First-principles data

Crystal	Symmetry	System	Theory	Remark	Result	experiment
Fe6GeSi	P4/mmm	neutral Fe-on-Ge antisite, 32-atom cell, from the pure elements	PET-OMat-S (machine-learned potential)	-	defect formation energy 0.8 eV	-
trigonal RbLiPdF6	P312, #149	(11-20) surface plane, 10.5 Å film	r2SCAN+D3(BJ)-ATM	-	electron affinity 7.4 eV	-
Nb8Ir	Fmmm	neutral Nb-on-Ir antisite, 36-atom cell	HSE12s	-	density of states within about 0.4 eV of the Fermi level 0.887 states/eV per atom	-
monoclinic Ac4Se2TeSH4	C2/m, #12	-	PBEsol	-	mean electron mass 0.32 electron masses	-
hexagonal CsZnAs	P-6m2, #187	neutral point defect V_Zn, 36-atom cell	RS-DDH	doubtful	calculated widest gap near the Fermi level 0.447 eV; net spin moment of the cell 2 μB	-
CuNbO3	P-1	(010) surface, 4.5 Å film	HSE06	-	calculated band gap 2.4 eV	bulk CuNbO3 (phase not stated): band gap 2.0 eV (approximate)
HfZr2C3	P-3m1	-	HSE06	-	calculated band gap 0.0 eV	-
monoclinic Ti5Pt4NiGe5	Cm, #8	-	r2SCAN+rVV10	-	calculated widest gap near the Fermi level 0.920 eV; calculated gap between filled and empty levels 0.920 eV	-
MnPd12Au3	P4/mmm	neutral Au vacancy (site 2 of 2), 32-atom cell	r2SCAN	doubtful	net spin moment of the cell 13.4 μB	-
trigonal TiRhZn	P-3m1, #164	point defect Hf_Ti, 1 in 12	LDA	doubtful: it includes the strain energy of another functional's geometry	substitution energy 0.0 eV	-
W	Pm-3n	Zn substituting for W (12-fold site), 1 in 32	r2SCAN	-	density of states within about 0.4 eV of the Fermi level 0.410 states/eV per atom	-
monoclinic CsAlTe3	P2_1/c, #14	point defect Rb_Cs, 1 in 8	DD-PBE0	-	calculated widest gap near the Fermi level 2.556 eV; calculated gap between filled and empty levels 2.556 eV	-
orthorhombic Ca2AgCu4As3	C222, #21	point defect Te_As (4-fold site), 1 in 9	LDA	-	density of states within about 0.4 eV of the Fermi level 0.301 states/eV per atom	-
tetragonal Cr8N	P4_2/mnm, #136	(100) surface plane, 4.1 Å film	r2SCAN	-	calculated band gap 0.0 eV	-
triclinic Hg2SnGeAsP3	P1, #1	-	AM05	-	calculated band gap 0.0 eV	-
monoclinic PdNb2S3Se3	Cm, #8	sheet, 2 layers	r2SCAN+D3(BJ)	-	density of states within about 0.2 eV of the Fermi level 0.158 states/eV per atom	-
tetragonal NaAg4Cl5	I4/mmm, #139	-	HSE06	-	calculated band gap 2.7 eV	-
triclinic ZnAl2SeTe3	P1, #1	-	PBEsol+D3(BJ)	-	volume 27 Å³ per atom	-
K2CdSnS4	I-42m	(001) surface, 6.7 Å film	optB88-vdW	-	electron affinity 5.6 eV	-
monoclinic LiCrGe2O6	C2/c, #15	-	PBEsol	-	volume 11 Å³ per atom	LiCrGe2O6 (P21/c): volume 10.79 Å³/atom (295 K, diffraction)
monoclinic Ba2N2Cl	C2/c, #15	-	PBEsol	-	volume 23 Å³ per atom	-
cubic LaCr4Cu3O12	Im-3, #204	point defect Cl_O, 1 in 24	r2SCAN+rVV10	doubtful	density of states within about 0.4 eV of the Fermi level 0.322 states/eV per atom; spin polarisation near the Fermi level 81.88 %; net spin moment of the cell 15 μB; largest spin moment on one atom 2.128 μB	-
cubic ScPdAuZn	F-43m, #216	(110) surface plane, 9.0 Å film	HISS+SOC	-	work function 4.2 eV	-
LaFeAl4	Pmma	(001) surface, 6.9 Å film	AM05	-	work function 2.6 eV	-